{"compound": "Cu₂Ga₂ScY", "space_group": "P-3m1", "system": "P = 6 GPa", "method": "DFT-r2SCAN", "average volume per atom [Å³/atom]": 16.8}
{"compound": "calcium wolframate", "space_group": "P2/c", "system": "biaxially strained by -0.8% in the (100) plane", "method": "DFT-r2SCAN", "average volume per atom [Å³/atom]": 12.6, "measured": "unstrained CaWO4 (I41/a): volume 13.04 Å³/atom (298 K, diffraction)"}
{"compound": "GeRu₂Zn", "space_group": "P4/mmm", "method": "SCAN+rVV10", "average volume per atom [Å³/atom]": 13.2}
{"compound": "GeO₄Ti", "space_group": "Cmmm", "method": "rigid-ion Morse (force field)", "average volume per atom [Å³/atom]": 9.9}